{"formula": "triclinic ordered LaIn0.25Ga0.75O3", "sg": "P-1", "xc": "HSE06", "calculated bandgap energy [eV]": 5.11}
{"formula": "tetragonal LiBiO2", "sg": "P4/nmm", "xc": "DD-RSH-CAM", "calculated bandgap energy [eV]": 1.93}
{"formula": "ZrTiN2", "sg": "C2", "xc": "HSE06", "calculated bandgap energy [eV]": 0.00}
{"formula": "fcc argon", "sg": "Fm-3m", "case": "under 1.5 GPa pressure", "xc": "HSE06+D3", "calculated bandgap energy [eV]": 10.52, "measured": "Ar (Fm-3m) at ambient pressure: band gap 14.16 eV (limit of the j=3/2 exciton series)"}
{"formula": "monoclinic aluminium niobate", "sg": "C2/m", "case": "uniaxial ε_[010] = +1.5%, ε⊥ = 0", "xc": "PBEsol", "calculated bandgap energy [eV]": 3.52}
{"formula": "triclinic BiSbS4", "sg": "P1", "xc": "HSE06+D3", "remark": "doubtful: the cells may differ in a second way, such as a distortion that only some of them made, so their differences needn't come from the stated change", "calculated bandgap energy [eV]": 1.81}
{"formula": "rhombohedral HgWF6", "sg": "R-3m", "xc": "optPBE-vdW", "calculated bandgap energy [eV]": 1.19}
{"formula": "rhombohedral CdPbO3", "sg": "R-3", "xc": "GW (G0W0@r2SCAN)", "remark": "doubtful", "calculated bandgap energy [eV]": 0.65}
{"formula": "Sn2GeS3", "sg": "C2/c", "xc": "mBJ", "remark": "doubtful: so small a gap may close between the k-points", "calculated bandgap energy [eV]": 0.07}
{"formula": "monoclinic ordered KPt2Se0.5S2.5", "sg": "Cm", "xc": "HSE06", "calculated bandgap energy [eV]": 2.05}
{"formula": "tetragonal SrMoS4", "sg": "I41/amd", "case": "(001) in-plane biaxial strain of +4.5%", "xc": "AM05", "calculated bandgap energy [eV]": 1.26}
{"formula": "tetragonal TiNb4C4", "sg": "I4/m", "case": "+2% strain applied along the [110] axis", "xc": "HSE06", "calculated bandgap energy [eV]": 0.00}
{"formula": "scheelite-type rubidium perrhenate", "case": "+3% equibiaxial strain in (100), other strain components zero", "xc": "r2SCAN", "calculated bandgap energy [eV]": 4.77}
{"formula": "rhombohedral Sc4CoPd2Zn", "sg": "R-3m", "xc": "HISS+SOC", "calculated bandgap energy [eV]": 0.00}
{"formula": "Ag2ZnSiS4", "sg": "I-4", "xc": "HSE06", "calculated bandgap energy [eV]": 2.82, "measured": "Ag2ZnSiS4 (monoclinic, Pc): band gap 3.28 eV (direct)"}
{"formula": "CH3SiNO", "sg": "Pnma", "case": "+2% biaxial strain in the (001) plane", "xc": "RS-DDH", "calculated bandgap energy [eV]": 9.36}
{"formula": "trigonal ZrPt3S4Se4", "sg": "P3m1", "case": "under 1 GPa pressure", "xc": "HSE06+D3(BJ)", "calculated bandgap energy [eV]": 0.00}
{"formula": "rhombohedral Pb4CdS2Se3", "sg": "R-3m", "xc": "HSE06", "calculated bandgap energy [eV]": 0.92}
{"formula": "trigonal Bi2CN2O2", "sg": "P-3m1", "xc": "evGW0@r2SCAN", "calculated bandgap energy [eV]": 2.83}
{"formula": "trigonal MoTi2S4Se2", "sg": "P-3m1", "case": "cell parameters taken from MoSn2S4Se2", "xc": "HSE06", "calculated bandgap energy [eV]": 0.00}
{"formula": "triclinic C24H20ClNO2Se2", "sg": "P-1", "xc": "vdW-DF-cx", "calculated bandgap energy [eV]": 0.84}
{"formula": "trigonal CaBi2O6", "sg": "P-31m", "case": "(10-10) in-plane biaxial strain of +0.5%", "xc": "TM", "calculated bandgap energy [eV]": 1.43}
{"formula": "tetragonal ordered Cd0.5Hg0.5BeS2", "sg": "I-42m", "xc": "mTASK", "calculated bandgap energy [eV]": 3.04}
{"formula": "monoclinic C12H6Se6", "sg": "C2/c", "xc": "rVV10", "calculated bandgap energy [eV]": 0.84}
{"formula": "tetragonal Cd2OSe", "sg": "I-42d", "case": "under 2 GPa pressure", "xc": "PBEsol", "calculated bandgap energy [eV]": 0.00}
{"formula": "monoclinic Mg2SnZnO4", "sg": "P2/m", "case": "under 4 GPa pressure", "xc": "BLYP+D3", "calculated bandgap energy [eV]": 0.85}
{"formula": "Cd2SiGeP3Bi", "sg": "P1", "xc": "HSE06", "calculated bandgap energy [eV]": 1.04}
{"formula": "MgCd2Hg2Te5", "sg": "I-4m2", "case": "+1% uniaxial strain along [001]", "xc": "r2SCAN", "calculated bandgap energy [eV]": 0.60}
{"formula": "BaGe2As2", "sg": "P42mc", "case": "+4.5% shear strain between [001] and [100]", "xc": "B1WC", "calculated bandgap energy [eV]": 0.82}
{"formula": "orthorhombic ordered YP0.2As0.8", "sg": "Immm", "case": "(001) in-plane biaxial strain of +2.4%", "xc": "r2SCAN", "calculated bandgap energy [eV]": 0.00}
{"formula": "triclinic CuAgAl2Te4", "sg": "P1", "case": "+3% equibiaxial strain in (001), other strain components zero", "xc": "HSE06", "calculated bandgap energy [eV]": 0.73}
{"formula": "orthorhombic ordered Sr2AsCl0.5Br0.5", "sg": "Imma", "xc": "HSE06", "calculated bandgap energy [eV]": 1.30}